Relaxed structures from a DFT study of interstitial Co in Bi2Te3 (R-3m)

They can include metastable forms and reference structures, such as a clean host or a free molecule. Learned potentials proposed many of the starting structures, and made any amorphous part.

A periodic cell (Bi20CoTe30, charge +4, atomic moments summing to 4 μB), relaxed in r2SCAN+rVV10 with forces of up to 0.13 eV/Å left:
51
Lattice="-10.9873 3.8061 0 -2.1975 6.3435 -10.4599 -2.1975 -8.8809 -10.4599" pbc="T T T"
Bi -13.169 -0.017 -18.88
Bi -8.756 -0.005 -18.832
Te -10.983 -1.268 -17.098
Te -6.609 -1.287 -17.087
Te -13.208 2.529 -17.144
Te -13.183 -2.499 -14.305
Te -8.793 -2.454 -14.309
Te -4.375 -2.446 -14.311
Te -10.99 1.305 -14.337
Te -13.133 5.124 -14.315
Te -6.584 1.456 -14.244
Bi -6.595 -3.744 -12.589
Bi -13.224 0.024 -12.595
Bi -8.867 0.038 -12.563
Bi -10.978 3.78 -12.596
Bi -10.997 -3.749 -12.522
Bi -4.34 0.045 -12.522
Bi -13.13 7.578 -12.524
Bi -6.572 3.862 -12.303
Te -8.781 -5.075 -10.507
Te -4.407 -5.1 -10.542
Te -10.995 -1.235 -10.473
Te -6.615 -1.236 -10.527
Te -13.158 2.582 -10.539
Te -10.973 6.352 -10.469
Te -2.197 -8.839 -10.436
Te -8.812 2.533 -10.403
Te -4.366 2.544 -10.415
Te -6.575 6.408 -10.398
Bi -4.412 -2.555 -8.635
Bi -2.242 -6.428 -8.45
Bi -8.838 -2.462 -8.418
Bi -6.643 1.264 -8.421
Bi -2.117 1.271 -8.378
Bi -4.384 5.054 -8.355
Bi -10.992 1.337 -8.345
Bi -8.743 5.09 -8.349
Te -2.324 -3.755 -6.67
Te -6.554 -3.735 -6.67
Te -4.4 -0.148 -6.695
Te -8.837 -0.008 -6.627
Te -10.977 3.813 -6.606
Te -6.605 3.757 -6.632
Te -2.189 3.765 -6.631
Co -4.389 -2.513 -5.238
Te -4.369 2.598 -3.859
Te -6.455 -1.279 -3.813
Te -2.233 -1.3 -3.81
Te -8.757 2.584 -3.797
Bi -2.226 1.313 -2.11
Bi -6.538 1.393 -2.032

A periodic cell (Bi20CoTe30, charge +2, atomic moments summing to 2.6 μB), relaxed in r2SCAN+rVV10 with forces of up to 0.17 eV/Å left:
51
Lattice="-10.9873 3.8061 0 -2.1975 6.3435 -10.4599 -2.1975 -8.8809 -10.4599" pbc="T T T"
Bi -13.19 0.006 -18.845
Bi -8.788 0.025 -18.794
Te -11.01 -1.299 -17.103
Te -6.643 -1.311 -17.063
Te -13.236 2.487 -17.068
Te -8.838 2.507 -17.05
Te -13.141 -2.513 -14.343
Te -8.788 -2.51 -14.237
Te -4.388 -2.486 -14.204
Te -11.016 1.304 -14.227
Te -6.628 1.31 -14.24
Te -13.211 5.127 -14.236
Te -8.786 5.132 -14.205
Bi -6.597 -3.789 -12.475
Bi -8.829 -0.012 -12.506
Bi -4.453 0.032 -12.496
Bi -11.021 3.841 -12.53
Bi -10.964 -3.789 -12.447
Bi -6.747 3.723 -12.399
Bi -13.208 7.583 -12.423
Bi -13.21 0.185 -12.337
Te -2.229 -1.279 -10.458
Te -8.83 2.537 -10.457
Te -6.593 6.392 -10.485
Te -8.824 -5.058 -10.426
Te -4.412 -5.068 -10.425
Te -11.006 -1.286 -10.42
Te -6.63 -1.267 -10.422
Te -4.448 2.56 -10.433
Te -11.028 6.333 -10.433
Te -2.232 6.339 -10.431
Bi -2.232 -6.396 -8.361
Bi -4.45 -2.568 -8.382
Bi -11.045 1.118 -8.362
Bi -6.645 1.238 -8.359
Bi -2.31 1.345 -8.354
Bi -8.734 5.112 -8.406
Bi -8.815 -2.565 -8.347
Bi -4.397 5.059 -8.321
Te -11.028 3.789 -6.808
Te -2.264 -3.871 -6.614
Te -8.843 -0.056 -6.598
Te -4.451 -0.038 -6.628
Te -6.645 3.769 -6.62
Te -2.252 3.785 -6.597
Co -11.015 3.853 -4.251
Te -2.206 -1.225 -3.804
Te -8.817 2.613 -3.815
Te -4.409 2.576 -3.761
Bi -2.177 1.318 -2.056
Bi -6.504 1.229 -1.904

A periodic cell (Bi20CoTe30, charge +1, atomic moments summing to 1.9 μB), relaxed in r2SCAN+rVV10 with forces of up to 0.20 eV/Å left:
51
Lattice="-10.9873 3.8061 0 -2.1975 6.3435 -10.4599 -2.1975 -8.8809 -10.4599" pbc="T T T"
Bi -8.803 -0.126 -18.987
Bi -13.19 0.017 -18.842
Te -11.004 -1.288 -17.115
Te -6.645 -1.296 -17.136
Te -13.229 2.523 -17.105
Te -8.908 2.475 -17.03
Te -13.178 -2.471 -14.288
Te -4.39 -2.458 -14.263
Te -6.585 1.323 -14.275
Te -8.773 -2.446 -14.25
Te -10.983 1.331 -14.235
Te -13.159 5.139 -14.231
Te -8.777 5.093 -14.124
Bi -11.002 -3.762 -12.541
Bi -6.598 -3.727 -12.494
Bi -13.213 0.012 -12.545
Bi -8.812 0.031 -12.474
Bi -4.416 0.037 -12.524
Bi -11.065 3.793 -12.455
Bi -6.528 3.768 -12.527
Bi -13.176 7.668 -12.499
Te -8.805 -5.044 -10.479
Te -11.001 -1.255 -10.457
Te -4.374 2.56 -10.454
Te -13.182 -5.042 -10.45
Te -4.409 -5.027 -10.444
Te -2.24 -1.278 -10.42
Te -6.598 -1.224 -10.424
Te -8.783 2.567 -10.435
Te -10.955 6.379 -10.449
Te -6.592 6.379 -10.436
Bi -11.075 1.292 -8.492
Bi -2.109 1.324 -8.494
Bi -2.236 -6.334 -8.383
Bi -8.842 -2.561 -8.429
Bi -6.608 1.327 -8.396
Bi -8.798 5.064 -8.362
Bi -4.381 5.063 -8.396
Bi -4.5 -2.552 -8.285
Te -11.021 3.771 -6.684
Te -2.201 3.779 -6.663
Te -2.226 -3.817 -6.644
Te -8.808 -0.03 -6.644
Te -4.354 0.092 -6.6
Te -6.603 3.805 -6.623
Co -6.484 -1.268 -6.249
Te -2.176 -1.196 -3.783
Te -8.767 2.61 -3.816
Te -4.357 2.648 -3.791
Bi -6.576 1.387 -2.079
Bi -2.186 1.335 -2.033

A periodic cell (Bi20CoTe30, charge +1, atomic moments summing to 1.9 μB), relaxed in r2SCAN+rVV10 with forces of up to 0.18 eV/Å left:
51
Lattice="-10.9873 3.8061 0 -2.1975 6.3435 -10.4599 -2.1975 -8.8809 -10.4599" pbc="T T T"
Bi -13.37 0.105 -18.83
Bi -8.659 0.097 -18.776
Te -11.071 -1.309 -17.042
Te -6.608 -1.33 -17.022
Te -13.232 2.538 -17.037
Te -8.801 2.552 -17.039
Te -13.202 -2.491 -14.208
Te -8.799 -2.516 -14.233
Te -4.388 -2.496 -14.203
Te -10.977 1.308 -14.242
Te -6.589 1.315 -14.222
Te -13.186 5.123 -14.223
Bi -11.035 -3.81 -12.504
Bi -6.597 -3.8 -12.498
Bi -13.186 0.034 -12.457
Bi -8.807 -0.013 -12.488
Bi -4.405 0.027 -12.464
Bi -10.982 3.812 -12.534
Bi -6.628 3.81 -12.502
Bi -13.218 7.658 -12.5
Te -4.376 -5.048 -10.453
Te -8.81 2.484 -10.459
Te -8.815 -5.156 -10.393
Te -10.998 -1.301 -10.414
Te -6.62 -1.287 -10.425
Te -13.177 2.568 -10.439
Te -4.422 2.568 -10.438
Te -10.92 6.396 -10.417
Te -6.712 6.392 -10.409
Co -8.779 7.613 -9.059
Bi -8.804 -2.546 -8.352
Bi -4.396 -2.524 -8.38
Bi -11.027 1.231 -8.378
Bi -6.598 1.237 -8.387
Bi -2.207 1.293 -8.383
Bi -8.838 4.875 -8.383
Bi -4.475 5.074 -8.36
Bi -2.217 -6.336 -8.339
Te -2.242 -3.841 -6.609
Te -8.824 -0.045 -6.635
Te -4.402 -0.024 -6.65
Te -11.079 3.744 -6.611
Te -6.631 3.734 -6.6
Te -2.29 3.778 -6.612
Te -6.58 -1.235 -3.845
Te -2.211 -1.228 -3.767
Te -8.836 2.592 -3.843
Te -4.39 2.609 -3.834
Bi -6.633 1.287 -2.183
Bi -2.252 1.31 -2.04
Te -0.099 0.035 0

A periodic cell (Bi20CoTe30, atomic moments summing to 1.1 μB), relaxed in r2SCAN+rVV10 with forces of up to 0.17 eV/Å left:
51
Lattice="-10.9873 3.8061 0 -2.1975 6.3435 -10.4599 -2.1975 -8.8809 -10.4599" pbc="T T T"
Bi -13.183 0.001 -18.854
Bi -8.815 0.004 -18.832
Te -11.026 -1.288 -17.053
Te -6.613 -1.307 -17.132
Te -13.207 2.51 -17.139
Te -6.601 1.248 -14.376
Te -8.788 -2.503 -14.271
Te -4.379 -2.488 -14.286
Te -10.994 1.262 -14.338
Te -13.204 5.179 -14.347
Te -13.194 -2.503 -14.243
Bi -8.802 0.027 -12.588
Bi -4.409 0.039 -12.591
Bi -11.04 3.809 -12.602
Bi -6.48 3.763 -12.589
Bi -11.004 -3.78 -12.51
Bi -6.583 -3.766 -12.516
Bi -13.178 0.033 -12.53
Bi -13.154 7.632 -12.544
Co -8.71 5.076 -11.803
Te -4.429 -5.088 -10.462
Te -2.242 -1.27 -10.466
Te -10.99 -1.244 -10.485
Te -6.617 -1.224 -10.499
Te -8.785 2.63 -10.516
Te -10.89 6.302 -10.476
Te -6.669 6.297 -10.464
Te -2.201 6.328 -10.452
Te -8.797 -5.016 -10.428
Te -4.344 2.523 -10.436
Bi -4.41 -2.53 -8.471
Bi -2.205 -6.344 -8.439
Bi -8.789 -2.508 -8.422
Bi -11.002 1.303 -8.425
Bi -6.584 1.296 -8.413
Bi -2.188 1.26 -8.428
Bi -4.394 5.045 -8.39
Bi -8.77 5.093 -8.284
Te -6.628 -3.83 -6.674
Te -2.241 -3.819 -6.715
Te -8.821 0.001 -6.68
Te -4.408 -0.029 -6.694
Te -2.217 3.77 -6.668
Te -11.01 3.761 -6.627
Te -6.578 3.756 -6.602
Te -6.548 -1.255 -3.881
Te -2.112 -1.175 -3.842
Te -8.771 2.591 -3.827
Te -4.334 2.597 -3.818
Bi -2.205 1.281 -2.053
Bi -6.572 1.415 -2.029

A periodic cell (Bi20CoTe30, atomic moments summing to 1 μB), relaxed in r2SCAN+rVV10 with forces of up to 0.23 eV/Å left:
51
Lattice="-10.9873 3.8061 0 -2.1975 6.3435 -10.4599 -2.1975 -8.8809 -10.4599" pbc="T T T"
Bi -8.768 0.012 -18.854
Bi -13.146 -0.026 -18.803
Te -10.959 -1.318 -17.097
Te -13.189 2.514 -17.109
Te -6.588 -1.174 -17.031
Te -13.136 -2.498 -14.253
Te -8.733 -2.463 -14.274
Te -4.388 -2.504 -14.29
Te -10.994 1.334 -14.272
Te -6.624 1.337 -14.348
Te -13.21 5.134 -14.326
Bi -10.94 -3.755 -12.56
Bi -4.425 0.027 -12.625
Bi -6.642 3.84 -12.627
Bi -11.04 3.874 -12.56
Bi -13.267 7.691 -12.555
Bi -6.588 -3.794 -12.504
Bi -13.192 0.007 -12.526
Bi -8.806 0.051 -12.539
Co -4.167 5.149 -10.671
Te -8.773 -5.1 -10.462
Te -4.388 -5.077 -10.46
Te -11.002 -1.255 -10.489
Te -6.608 -1.233 -10.483
Te -2.251 -1.213 -10.51
Te -8.833 2.583 -10.499
Te -4.471 2.592 -10.492
Te -6.561 6.306 -10.482
Te -11.021 6.387 -10.482
Te -13.052 -4.994 -10.408
Bi -8.807 -2.541 -8.457
Bi -11.026 1.291 -8.466
Bi -2.223 1.295 -8.468
Bi -4.426 -2.502 -8.438
Bi -6.668 1.286 -8.425
Bi -8.821 5.066 -8.419
Bi -2.199 -6.289 -8.335
Bi -4.409 5.077 -8.101
Te -6.637 -3.818 -6.691
Te -2.242 -3.755 -6.657
Te -8.884 -0.038 -6.716
Te -4.458 -0.002 -6.703
Te -11.043 3.789 -6.706
Te -6.76 3.699 -6.585
Te -2.14 3.724 -6.599
Te -6.636 -1.193 -3.885
Te -2.22 -1.182 -3.884
Te -8.789 2.609 -3.853
Te -4.386 2.606 -3.825
Bi -6.625 1.309 -2.142
Bi -2.203 1.246 -2.006

A periodic cell (Bi20CoTe30, charge -1), relaxed in r2SCAN+rVV10:
51
Lattice="-10.9873 3.8061 0 -2.1975 6.3435 -10.4599 -2.1975 -8.8809 -10.4599" pbc="T T T"
Bi -13.235 -0.061 -18.922
Bi -8.8 -0.018 -18.903
Te -13.263 2.45 -17.196
Te -10.877 -1.32 -17.037
Te -6.742 -1.293 -17.009
Co -8.768 -2.914 -16.937
Te -8.841 -2.6 -14.384
Te -13.163 -2.538 -14.29
Te -4.41 -2.528 -14.304
Te -11.001 1.297 -14.307
Te -6.581 1.299 -14.302
Te -13.194 5.078 -14.31
Bi -6.618 -3.861 -12.628
Bi -13.219 -0.001 -12.574
Bi -8.817 0.032 -12.562
Bi -6.6 3.815 -12.558
Bi -11.044 -3.856 -12.499
Bi -4.423 0.045 -12.503
Bi -11.008 3.811 -12.548
Bi -13.198 7.543 -12.518
Te -8.81 2.478 -10.564
Te -8.815 -5.118 -10.483
Te -4.433 -5.093 -10.518
Te -11.022 -1.302 -10.484
Te -6.626 -1.281 -10.493
Te -2.219 -1.283 -10.497
Te -4.429 2.514 -10.499
Te -10.993 6.296 -10.504
Te -6.621 6.316 -10.526
Te -2.218 6.288 -10.468
Bi -2.238 -6.37 -8.496
Bi -4.41 -2.569 -8.458
Bi -6.61 1.2 -8.525
Bi -8.838 -2.57 -8.435
Bi -10.996 1.272 -8.441
Bi -2.187 1.275 -8.397
Bi -8.568 5.079 -8.232
Bi -4.652 5.084 -8.196
Te -6.627 -3.853 -6.71
Te -2.235 -3.873 -6.72
Te -8.835 -0.063 -6.707
Te -4.446 -0.069 -6.728
Te -10.993 3.75 -6.674
Te -2.244 3.743 -6.636
Te -6.65 3.513 -6.336
Te -6.603 -1.251 -3.846
Te -2.183 -1.259 -3.832
Te -8.836 2.516 -3.802
Te -4.364 2.508 -3.829
Bi -6.618 1.235 -2.057
Bi -2.166 1.216 -2.055

A periodic cell (Bi20CoTe30, charge -1), relaxed in r2SCAN+rVV10 with forces of up to 0.12 eV/Å left:
51
Lattice="-10.9873 3.8061 0 -2.1975 6.3435 -10.4599 -2.1975 -8.8809 -10.4599" pbc="T T T"
Te -4.395 -2.506 -20.868
Bi -8.782 -0.021 -18.852
Bi -13.181 0.001 -18.85
Te -11.006 -1.355 -17.123
Te -6.601 -1.306 -17.101
Te -8.842 2.487 -17.101
Te -13.186 2.552 -17.096
Te -10.984 1.197 -14.367
Te -13.147 -2.549 -14.259
Te -8.769 -2.53 -14.267
Te -4.345 -2.439 -14.278
Te -6.578 1.346 -14.295
Te -13.042 5.218 -14.26
Co -10.887 6.42 -12.874
Bi -13.157 0.01 -12.573
Bi -8.814 0.019 -12.583
Bi -6.682 3.889 -12.608
Bi -10.98 -3.833 -12.498
Bi -6.553 -3.787 -12.537
Bi -4.363 0.079 -12.532
Bi -11.002 3.799 -12.464
Bi -13.205 7.676 -12.423
Te -4.396 -5.092 -10.453
Te -10.986 -1.27 -10.482
Te -6.582 -1.243 -10.491
Te -8.791 2.531 -10.483
Te -8.773 -5.034 -10.426
Te -2.267 -1.284 -10.445
Te -4.459 2.539 -10.447
Te -6.568 6.297 -10.41
Te -11.036 6.331 -10.342
Bi -2.183 -6.344 -8.402
Bi -4.437 -2.571 -8.422
Bi -8.794 -2.524 -8.412
Bi -6.613 1.249 -8.418
Bi -2.275 1.223 -8.406
Bi -11.018 1.269 -8.432
Bi -8.779 5.03 -8.403
Bi -4.39 5.049 -8.365
Te -2.234 -3.829 -6.659
Te -4.495 -0.066 -6.656
Te -8.856 -0.012 -6.674
Te -11.036 3.745 -6.667
Te -6.601 3.743 -6.634
Te -2.182 3.754 -6.646
Te -2.274 -1.18 -3.887
Te -4.31 2.641 -3.862
Te -6.757 -1.143 -3.85
Te -8.77 2.484 -3.754
Bi -2.222 1.273 -2.113
Bi -6.515 1.349 -1.916

A periodic cell (Bi20CoTe30, atomic moments summing to 1 μB), relaxed in r2SCAN+rVV10 with forces of up to 0.15 eV/Å left:
51
Lattice="-10.9873 3.8061 0 -2.1975 6.3435 -10.4599 -2.1975 -8.8809 -10.4599" pbc="T T T"
Te -4.399 -2.518 -20.887
Bi -13.181 0.03 -18.828
Bi -8.781 -0.019 -18.844
Te -11.006 -1.342 -17.125
Te -6.605 -1.307 -17.097
Te -13.187 2.54 -17.099
Te -8.822 2.498 -17.106
Te -10.976 1.2 -14.357
Te -13.144 -2.541 -14.258
Te -8.771 -2.525 -14.27
Te -4.348 -2.446 -14.278
Te -6.574 1.343 -14.287
Te -13.059 5.188 -14.248
Co -10.902 6.422 -12.901
Bi -13.177 -0.001 -12.56
Bi -8.79 0.005 -12.573
Bi -6.67 3.869 -12.568
Bi -10.974 -3.783 -12.461
Bi -6.556 -3.777 -12.544
Bi -4.374 0.067 -12.525
Bi -11.005 3.699 -12.509
Bi -13.29 7.709 -12.452
Te -4.393 -5.089 -10.46
Te -10.985 -1.28 -10.49
Te -2.242 -1.28 -10.461
Te -6.581 -1.248 -10.488
Te -8.8 2.531 -10.479
Te -4.457 2.546 -10.451
Te -8.769 -5.034 -10.429
Te -11.044 6.334 -10.377
Te -6.572 6.31 -10.419
Bi -2.201 -6.341 -8.404
Bi -4.431 -2.572 -8.423
Bi -8.783 -2.521 -8.408
Bi -6.615 1.244 -8.411
Bi -2.265 1.233 -8.401
Bi -11.015 1.271 -8.425
Bi -8.78 5.038 -8.404
Bi -4.392 5.047 -8.355
Te -2.226 -3.837 -6.67
Te -4.489 -0.069 -6.651
Te -8.852 -0.017 -6.676
Te -11.038 3.74 -6.67
Te -6.612 3.74 -6.636
Te -2.181 3.756 -6.639
Te -2.279 -1.185 -3.88
Te -4.303 2.643 -3.871
Te -6.73 -1.178 -3.823
Te -8.783 2.523 -3.746
Bi -2.214 1.287 -2.106
Bi -6.481 1.379 -1.932

A periodic cell (Bi20CoTe30, charge +1, atomic moments summing to 1.9 μB), relaxed in r2SCAN+rVV10 with forces of up to 0.19 eV/Å left:
51
Lattice="-10.9873 3.8061 0 -2.1975 6.3435 -10.4599 -2.1975 -8.8809 -10.4599" pbc="T T T"
Bi -13.172 -0.03 -18.869
Bi -8.793 -0.009 -18.856
Te -10.994 -1.319 -17.132
Te -6.606 -1.307 -17.124
Te -13.219 2.485 -17.137
Te -8.826 2.496 -17.103
Te -8.771 -2.5 -14.294
Te -4.372 -2.474 -14.264
Te -13.144 -2.439 -14.256
Te -10.964 1.316 -14.268
Te -13.162 5.107 -14.288
Te -6.586 1.3 -14.25
Bi -13.129 7.565 -12.566
Bi -10.972 -3.758 -12.499
Bi -6.595 -3.782 -12.542
Bi -8.805 -0.018 -12.544
Bi -4.407 0.011 -12.485
Bi -13.183 0.058 -12.503
Bi -10.993 3.819 -12.531
Bi -6.657 3.781 -12.492
Te -8.785 -5.064 -10.465
Te -4.399 -5.075 -10.489
Te -6.585 -1.285 -10.456
Te -4.387 2.551 -10.455
Te -10.974 6.348 -10.475
Te -6.567 6.357 -10.465
Te -13.18 -5.055 -10.449
Te -10.992 -1.25 -10.447
Te -2.194 -1.247 -10.429
Te -8.824 2.507 -10.437
Bi -2.198 -6.497 -8.533
Bi -6.678 1.27 -8.508
Bi -8.712 5.103 -8.498
Bi -4.426 -2.588 -8.408
Bi -8.81 -2.547 -8.388
Bi -2.203 1.305 -8.413
Bi -4.402 5.052 -8.38
Bi -11.082 1.233 -8.292
Te -6.624 3.749 -6.702
Te -2.297 -3.892 -6.563
Te -4.397 -0.061 -6.65
Te -8.805 -0.035 -6.646
Te -2.212 3.787 -6.644
Te -10.965 3.861 -6.593
Co -2.109 -1.314 -6.318
Te -6.57 -1.221 -3.8
Te -8.759 2.592 -3.8
Te -4.374 2.601 -3.833
Te -2.18 -1.252 -3.739
Bi -6.577 1.304 -2.057
Bi -2.185 1.377 -2.088

A periodic cell (Bi20CoTe30, charge -1), relaxed in r2SCAN+rVV10 with forces of up to 0.12 eV/Å left:
51
Lattice="-10.9873 3.8061 0 -2.1975 6.3435 -10.4599 -2.1975 -8.8809 -10.4599" pbc="T T T"
Bi -13.201 -0.03 -18.885
Bi -8.773 0.027 -18.88
Te -11.003 -1.311 -17.16
Te -13.229 2.494 -17.162
Te -6.611 -1.305 -17.14
Te -13.151 -2.475 -14.288
Te -8.774 -2.496 -14.282
Te -4.386 -2.472 -14.297
Te -10.947 1.316 -14.283
Te -6.603 1.305 -14.262
Te -13.154 5.118 -14.289
Bi -13.185 7.616 -12.593
Bi -6.584 -3.779 -12.536
Bi -10.988 -3.725 -12.478
Bi -13.183 0.045 -12.548
Bi -8.787 -0.019 -12.519
Bi -4.398 0.019 -12.517
Bi -10.955 3.805 -12.518
Bi -6.611 3.786 -12.48
Te -2.207 -8.85 -10.455
Te -8.79 -5.058 -10.468
Te -4.389 -5.085 -10.528
Te -6.578 -1.279 -10.472
Te -2.216 -1.265 -10.509
Te -11.002 -1.239 -10.476
Te -8.781 2.532 -10.471
Te -4.385 2.52 -10.47
Te -11.014 6.357 -10.509
Te -6.586 6.338 -10.448
Bi -2.197 -6.372 -8.473
Bi -6.625 1.238 -8.451
Bi -8.795 5.093 -8.477
Bi -8.788 -2.506 -8.386
Bi -4.401 5.044 -8.395
Bi -4.245 -2.504 -8.277
Bi -2.188 1.153 -8.317
Bi -11.179 1.357 -8.219
Te -6.594 -3.839 -6.655
Te -2.208 3.747 -6.658
Te -6.651 3.753 -6.717
Te -8.838 -0.021 -6.636
Co -2.122 -1.403 -6.494
Te -4.345 -0.064 -6.518
Te -11.008 3.817 -6.464
Te -2.245 -3.917 -6.391
Te -2.219 -1.261 -3.923
Te -6.56 -1.228 -3.806
Te -8.758 2.591 -3.798
Te -4.381 2.595 -3.821
Bi -6.603 1.288 -2.06
Bi -2.195 1.31 -2.105

A periodic cell (Bi20CoTe30, charge +2, atomic moments summing to 2.6 μB), relaxed in r2SCAN+rVV10 with forces of up to 0.16 eV/Å left:
51
Lattice="-10.9873 3.8061 0 -2.1975 6.3435 -10.4599 -2.1975 -8.8809 -10.4599" pbc="T T T"
Te -4.393 -2.517 -20.888
Bi -13.164 -0.026 -18.851
Bi -8.78 0.008 -18.84
Te -10.989 -1.311 -17.109
Te -6.599 -1.307 -17.111
Te -13.216 2.484 -17.128
Te -13.146 -2.471 -14.275
Te -8.769 -2.503 -14.297
Te -4.37 -2.482 -14.276
Te -10.962 1.316 -14.287
Te -6.588 1.303 -14.257
Te -13.161 5.111 -14.293
Bi -8.812 -0.012 -12.559
Bi -11.012 3.834 -12.576
Bi -10.96 -3.787 -12.519
Bi -6.596 -3.771 -12.537
Bi -4.414 0.003 -12.504
Bi -13.176 0.053 -12.531
Bi -6.676 3.778 -12.503
Bi -13.102 7.549 -12.529
Te -8.781 -5.078 -10.469
Te -4.397 -5.053 -10.465
Te -10.994 -1.277 -10.458
Te -6.59 -1.279 -10.459
Te -13.181 2.545 -10.463
Te -4.386 2.557 -10.462
Te -10.968 6.333 -10.459
Te -8.818 2.497 -10.415
Te -6.585 6.344 -10.434
Bi -2.202 -6.52 -8.529
Bi -6.706 1.316 -8.536
Bi -2.203 1.294 -8.469
Bi -8.673 5.155 -8.487
Bi -8.804 -2.562 -8.397
Bi -4.443 -2.539 -8.443
Bi -11.021 1.2 -8.422
Bi -4.387 5.043 -8.36
Te -8.805 -0.037 -6.68
Te -6.627 3.753 -6.687
Te -6.61 -3.833 -6.649
Te -2.255 -3.819 -6.566
Te -4.413 -0.054 -6.616
Te -11.02 3.751 -6.637
Te -2.2 3.751 -6.649
Co -2.226 -1.3 -6.163
Te -6.575 -1.218 -3.812
Te -8.761 2.578 -3.804
Te -4.363 2.602 -3.826
Te -2.188 -1.238 -3.618
Bi -6.564 1.313 -2.062
Bi -2.167 1.433 -2.056

A periodic cell (Bi38CoTe57, atomic moments summing to 1.1 μB), relaxed in r2SCAN+rVV10:
96
Lattice="-4.3949 10.1496 -10.4599 -15.3822 3.8061 0 -4.3949 12.687 10.4599" pbc="T T T"
Bi -8.806 12.642 -8.437
Bi -17.616 12.679 -8.445
Bi -13.22 12.66 -8.417
Te -4.408 7.606 -6.733
Te -15.402 11.406 -6.73
Te -10.994 11.396 -6.729
Te -6.594 11.393 -6.738
Te -17.59 15.206 -6.737
Te -13.187 15.193 -6.741
Te -8.81 15.174 -6.735
Te -10.983 6.35 -3.708
Te -6.589 6.37 -3.697
Te -4.391 10.149 -3.705
Te -17.578 10.152 -3.695
Te -13.171 10.151 -3.699
Te -8.781 10.163 -3.702
Te -15.365 13.934 -3.68
Te -10.991 13.952 -3.703
Te -6.592 13.95 -3.711
Te -17.567 17.74 -3.695
Te -13.238 17.714 -3.697
Te -8.78 17.73 -3.714
Bi -13.157 20.273 -2.081
Bi -13.166 5.085 -2.001
Bi -8.772 5.11 -1.999
Bi -4.387 5.137 -1.967
Bi -15.353 8.898 -1.986
Bi -10.96 8.883 -2.014
Bi -6.57 8.896 -1.994
Bi -17.55 12.677 -2.019
Bi -13.129 12.655 -1.966
Bi -8.774 12.691 -1.999
Bi -19.775 16.477 -1.998
Bi -11.002 16.498 -2.026
Bi -6.568 16.482 -2.02
Bi -17.581 20.294 -2.025
Bi -8.725 20.277 -2.03
Bi -15.441 16.429 -1.943
Te -10.989 3.801 0.01
Te -6.598 3.814 0.028
Te -2.203 3.786 -0.008
Te -13.182 7.608 0.008
Te -8.784 7.612 0.021
Te -4.406 7.619 0.029
Te -15.393 11.418 0.036
Te -10.947 11.379 0.038
Te -6.594 11.428 0.029
Te -17.615 15.195 0.033
Te -8.801 15.224 0.021
Te -19.775 19.024 0.016
Te -15.388 18.999 0.024
Te -11.004 19.028 -0.008
Te -21.979 22.829 -0.009
Te -17.572 22.823 0.005
Te -13.178 22.818 -0.02
Te -8.801 22.821 -0.012
Te -13.171 15.191 0.058
Bi -17.534 17.754 1.928
Bi -15.397 6.324 2.023
Bi -10.994 6.334 2.046
Bi -6.599 6.287 1.972
Bi -13.196 10.135 2.046
Bi -11.05 13.911 1.992
Bi -6.632 14.008 2.012
Bi -8.827 17.759 2.025
Bi -11.012 21.546 2.022
Bi -19.78 21.562 2.027
Bi -15.392 21.563 2.03
Bi -17.624 10.155 2.07
Bi -15.466 13.928 2.072
Bi -13.181 17.733 2.056
Bi -8.692 10.112 2.207
Bi -4.597 10.209 2.246
Te -15.388 8.852 3.728
Te -13.202 12.671 3.73
Te -10.981 16.449 3.731
Te -15.395 16.488 3.727
Te -6.605 16.517 3.726
Te -17.579 20.27 3.696
Te -13.187 20.281 3.733
Te -10.998 8.861 3.764
Te -17.626 12.662 3.785
Te -8.698 12.703 3.837
Te -19.855 16.582 3.826
Te -6.652 8.635 4.076
Co -6.537 11.137 4.068
Te -15.381 11.416 6.742
Te -11.002 11.416 6.732
Te -6.563 11.393 6.686
Te -17.56 15.229 6.744
Te -13.175 15.239 6.747
Te -8.795 15.257 6.742
Te -19.761 19.071 6.749
Bi -15.339 13.965 8.447
Bi -10.952 13.951 8.415
Bi -6.581 14.016 8.414
